First-principles data

Crystal, Space group, Case, Functional, Remark, Magnetization M [μB per atom], observed
GaMnSSb, No. 160, -, DFT (LDA), not the ground state, 1.23, -
FeNi6Sb, No. 123, -, LDA (VWN), -, 0.63, -
gamma′-Ni3Al, Pm-3m, +1.6% uniaxial strain along [111], DFT-HSE06, -, 0.30, "unstrained Ni3Al (L12, Pm-3m): saturation moment per atom = 0.0575 μB"
Al5CoRh, No. 160, -, DFT-r2SCAN, -, 0.12, -
CoPd, R-3m, at 6 GPa, DFT-PBEsol, -, 1.07, "CoPd (alloy, Fm-3m) at ambient pressure: saturation moment per atom = 1.165 μB (magnetic induction)"
Au9MnPt2, No. 123, -, OFR2, -, 0.38, -
Co2Mo2Nb3, No. 166, -, DFT-r2SCAN, -, 0.56, -
BaFe4O7, P63/m, +1.5% uniaxial strain along [1-100], DFT-HSE06, not the ground state, 1.67, -
Cu4NiS7Si2, No. 5, at 3 gigapascals, DFT-r2SCAN, -, 0.14, -
CoNiPd4Sn2, No. 47, -, MS1, -, 0.21, -
CrMnMoV, No. 131, -, DFT-PBEsol, -, 0.02, -
BiCa2O6Os, No. 148, ε_biax = -2% in the (0001) plane, DFT-PBEsol, -, 0.29, -
scheelite-type AsO4Sm, -, ε_biax = -0.8% in the (001) plane, DFT-r2SCAN, -, 0.83, -
CrCsO6S, No. 149, in the unit cell of CsMoSO6, DFT-r2SCAN, -, 0.11, -
Cr3Hf2N6Nb, No. 156, -, HSE03, -, 0.66, -
CoIrRu4Si2, No. 115, -, DFT-HSE06, -, 0.59, -